DFT results

| Formula | Space group | experiment | Functional | Enthalpy of formation [eV atom⁻¹] |
|---|---|---|---|---|
| Sc4Zr7Pb2B20 | #187 | - | r2SCAN | -0.93 |
| X2-Y2SiO5 | - | formation enthalpy -2868 kJ/mol, or -3.716 eV/atom (high-temperature drop solution calorimetry) | HSE06 | -3.52 |
| Pt2GaGeSe8 | #10 | - | r2SCAN+D4 | -0.39 |
| BaCaY2F10 | I4/mmm | - | r2SCAN+rVV10 | -4.43 |